First-principles data

DFT-PBE gives MgZnSe2 (P63mc) a hole mass (harmonic mean over directions) of 0.342 m_e, a shear modulus (Hill average) of 19.78 GPa, a Young's modulus (Hill average) of 52.44 GPa, an elastic constant C11 of 78.17 GPa and an elastic constant C12 of 38.73 GPa.
rev-vdW-DF2 gives a sheet of BiSb5Se2Te7 (Cm) (1 layer) an energy of formation of -0.10 eV/atom.
HSE06@PBE predicts that the (101) surface of tetragonal Hf2N2O (No. 139) (film 7.4 angstroms in thickness) has an ionization energy of 5.79 eV.
DFT-PBE predicts that monoclinic Zn5CdTeS2Se3 (No. 8) has a mean electron mass of 0.12 m_e.
DFT-PBEsol predicts that trigonal manganese(II) metaphosphate (No. 162) has a lattice constant a of 4.512 Å, a lattice constant c of 4.674 Å, a density of 4.290 g/cm³, a mean distance to the nearest neighbour of 1.762 Å and a mean distance from P to its 6 nearest neighbours of 1.709 Å. In experiments on MnP2O6 (amorphous), the density is 2.92 g/cm³ (melt-quenched glass).
PBE+D3(BJ) gives a sheet of WMoS4 (Pmmn) (1 layer) a mean distance to the nearest neighbour of 2.405 Å, a height between the outermost atoms of 3.143 Å, a lattice constant a of 3.156 Å and a lattice constant b of 5.468 Å.
DFT (r2SCAN) gives trigonal ScGe2SbTe5 (No. 156) a calculated widest gap near the Fermi level of 0.420 eV and a calculated gap between filled and empty levels of 0.420 eV.
MS2 predicts that hydrogen replacing oxygen (next to 1 Cd and 3 In) in cubic In4CdMgO8 (No. 216) (12.5% H doping) has a calculated widest gap near the Fermi level of 2.614 eV and a calculated gap between filled and empty levels of 0.000 eV.
DFT-PBE predicts that the (11-20) surface of rhombohedral ZnBeSTe (No. 160) (film 5.9 angstroms in thickness) has an ionization energy of 5.48 eV.
DFT-PBE gives orthorhombic MnCdTe2 (No. 31) (remark: not the ground state) a lowest optical phonon at the zone centre (negative if imaginary) of 30.02 cm⁻¹.
DFT-PBE gives MAX-phase GaTa2C a density of states within about 0.4 eV of the Fermi level of 0.346 states/eV per atom.
DFT-PBEsol gives a neutral Ce vacancy in Th2CeO6 (Immm) (36-atom cell, from the pure elements) a defect formation energy of 17.07 eV.
DFT (LDA) predicts that the (11-20) surface of rhombohedral GaInAsSb (No. 160) (film 6.6 angstroms in thickness) (remark: doubtful: it includes the strain energy of another functional's geometry) has a surface energy of 0.57 J/m2.
DFT-PBE gives Mn substituting for Al in A15 Mo3Al (Pm-3n) (12.5% Mn) a lattice constant a of 4.968 Å, a mean distance from the doped site to its 12 nearest neighbours of 2.764 Å and a change in volume per atom of -0.079 %.
GFN1-xTB (tight binding) predicts that monoclinic AlIn3N4 (No. 6) has a highest zone-centre vibration of the computed cell of 472.8 cm⁻¹.
PET-OMat-S (machine-learned potential) predicts that the (11-20) surface of YbTlSSe (R3m) (4.2 Å film) has a surface energy of 0.37 J/m2.
MACE-MPA-0+D3(BJ) (machine-learned potential) gives tetragonal HfGe2TiO8 (No. 82) a volume of 10.0 Å³/atom.
DFT-PBEsol gives As substituting for Ge (next to 2 Si and 2 Sn) in SnSi3CGe3 (Pm) (8.33% As) a lattice constant a of 6.571 Å, a lattice constant b of 3.794 Å, a lattice constant c of 6.685 Å, a mean distance from the doped site to its 4 nearest neighbours of 2.486 Å and a change in volume per atom of 0.348 %.
rev-vdW-DF2 gives orthorhombic cerium tritelluride (No. 63) a volume of 30.8 Å³/atom. Measurements on CeTe3 (Ama2) find a volume of 31.13 Å³/atom (diffraction).
hybrid DFT (HSE06) predicts that trigonal Ga2Al3InAs6 (No. 156) has a calculated band gap of 1.21 eV.
rev-vdW-DF2 predicts that molysite (ferric chloride) (remark: not the ground state) has a net moment of 1.25 μB/atom.
DFT (LDA) predicts that monoclinic AlInCu2O4 (No. 10) has a static permittivity of 9.2.
HSE06@PBE predicts that arsenic replacing sulfur in orthorhombic MgCdSSe (No. 25) (on 1 of 8 sublattice sites) has a calculated widest gap near the Fermi level of 1.032 eV, a calculated gap between filled and empty levels of 0.995 eV, a net spin moment of the cell of 1 μB and a largest spin moment on one atom of 0.227 μB.
DFT-PBEsol predicts that tellurium replacing iodine (site 4 of 4) in orthorhombic Ag4RbCsI6 (No. 38) (16.7% Te doping) has a lattice constant a of 5.877 Å, a lattice constant b of 10.53 Å, a lattice constant c of 14.54 Å, a mean distance from the doped site to its 2 nearest neighbours of 2.651 Å and a change in volume per atom of -1.006 %.
WC gives periclase (magnesium oxide) a calculated band gap of 4.76 eV. Experimentally, it has a band gap of 8.0 eV (rock-salt, approximate value).
DFT-PBEsol predicts that the (110) surface of vacancy-ordered double perovskite cesium hexachlorostannate (film 14.6 angstroms in thickness) has a mean distance to the nearest neighbour of 2.695 Å, a distance between the film's outermost nuclei of 14.34 Å and a shortest distance between two atoms of 2.421 Å.
DFT (LDA) predicts that trigonal Cd2BaSb2 (No. 164) (remark: doubtful: it includes the strain energy of another functional's geometry) has an energy of formation of -0.53 eV/atom.
SCAN gives a neutral silicon interstitial in hexagonal WSiC2 (No. 186) (vs. pure elements, 32 atoms/cell) (remark: doubtful: it includes the strain energy of another functional's geometry) a defect formation energy of 0.97 eV.
DFT-PBE gives the (10-11) surface of rhombohedral Cu3Pd2 (No. 166) (film 9.3 angstroms in thickness) a surface energy of 1.54 J/m2.
PET-OMat-S (machine-learned potential) gives AlN (F-43m) a volume of 10.7 Å³/atom. In the lab, AlN (P63mc) shows a volume of 10.43 Å³/atom (diffraction).
DFT-PBE gives the (110) surface of tetragonal MoGeSi (No. 107) (film 11.5 angstroms in thickness) a work function of 4.18 eV.
SCAN gives monoclinic zirconium tetrachloride (No. 13) a calculated widest gap near the Fermi level of 3.987 eV and a calculated gap between filled and empty levels of 3.987 eV.